CoIrScSi [#216]
functional: r²SCAN+rVV10
volume: 13.7 Å³ per atom

KAgCl3 [R-3c], +0.8% biaxial strain in the (0001) plane
functional: PET-OMat-S (machine-learned potential)
volume: 26.7 Å³ per atom

ZrB12 [Fm-3m]
functional: r²SCAN+rVV10+SOC
volume: 7.7 Å³ per atom
observed: volume 7.82 Å³/atom (293 K, diffraction)

Zn₃Cd₂STe₄ [#160]
functional: MACE-MPA-0 (machine-learned potential)
volume: 30.6 Å³ per atom

PbSnW₆ [#200]
functional: MACE-MPA-0 (machine-learned potential)
volume: 17.0 Å³ per atom

C3H20Cl2N2O5Pt [P-1], at 1.5 GPa
functional: r²SCAN+D3(BJ)
volume: 8.2 Å³ per atom
observed: C3H20Cl2N2O5Pt (P-1) at ambient pressure: volume 9.32 Å³/atom (150 K, diffraction)

wurtzite beryllium oxide, -2.4% [11̄00] uniaxial strain
functional: PET-OMat-S (machine-learned potential)
volume: 7.0 Å³ per atom
observed: unstrained BeO (P63mc): volume 6.90 Å³/atom (diffraction)

IrTa₂O₆ [#164]
functional: r2SCAN meta-GGA
volume: 10.4 Å³ per atom

CuLaCa₂Se₄ [#65]
functional: PET-OMAD-S (machine-learned potential)
volume: 24.2 Å³ per atom

Cu₃Pt [#129], -1.2% equibiaxial strain in (001)
functional: DFT (PBEsol)
volume: 12.3 Å³ per atom

Ba3Be3As2PH3 [R3]
functional: HSE06 hybrid DFT
volume: 17.9 Å³ per atom

NaAuI6 [P-1]
functional: PBEsol+U
volume: 41.2 Å³ per atom

HgAuLa₂Si₂ [#187]
functional: DFT (PBEsol)
volume: 23.4 Å³ per atom

GeSiC [#46], at p = 6 GPa
functional: DFT (PBEsol)
volume: 12.8 Å³ per atom

alpha-AgGaO2 [R-3m], -0.8% uniaxial strain along [0001]
functional: LAK
volume: 12.5 Å³ per atom
observed: unstrained AgGaO2 (Pna21): volume 13.59 Å³/atom (293 K, diffraction)

Cu₃Co₂Zr₃ [#189], -2.25% [0001] uniaxial strain
functional: DFT (PBEsol)
volume: 15.2 Å³ per atom

imiterite HgAg₂S₂
functional: SOGGA
volume: 19.3 Å³ per atom
observed: volume 20.34 Å³/atom (diffraction)

PdIrZr₄P₂ [#6]
functional: r2SCAN meta-GGA
volume: 18.2 Å³ per atom

rock-salt germanium carbide [#225]
functional: PET-MAD-S 1.6 (machine-learned potential)
volume: 10.2 Å³ per atom

Al₂Zr₅Ge₃ [#166]
functional: HSEsol
volume: 20.7 Å³ per atom

CdPb₄Te₅ [#12], at p = 3 GPa
functional: GFN1-xTB (tight binding)
volume: 28.9 Å³ per atom

Sn₃S₂SeTe₃ [#146]
functional: r²SCAN+D3(BJ)
volume: 28.2 Å³ per atom

TiAl3-type Pd₃Ta
functional: DFT (PBEsol)
volume: 15.0 Å³ per atom
observed: volume 15.01 Å³/atom (diffraction)

Cr₂IrSbO₈ [#65], -0.75% [001] uniaxial strain
functional: CHGNet 0.3.0 (machine-learned potential)
volume: 11.0 Å³ per atom